Simulation summary

compound  space group  system  observed  theory  volume [Å³ per atom]
CaWO4  I4_1/amd, no. 141  -  CaWO4 (I41/a): volume = 13.03 Å³/atom (diffraction)  DFT (PBE)  15.5
ZnTlGaO4  R3m, no. 160  under 1.5 GPa  -  PET-MAD-S 1.6 (machine-learned potential)  12.1
PtFeNi6  Fm-3m, no. 225  -0.75% biaxial strain parallel to (001)  -  PET-OMat-S (machine-learned potential)  11.5
L12 FeNi3  Pm-3m  +1.5% uniaxial strain along [001]  unstrained FeNi3 (Pm-3m): volume = 11.14 Å³/atom (diffraction)  r2SCAN meta-GGA  10.9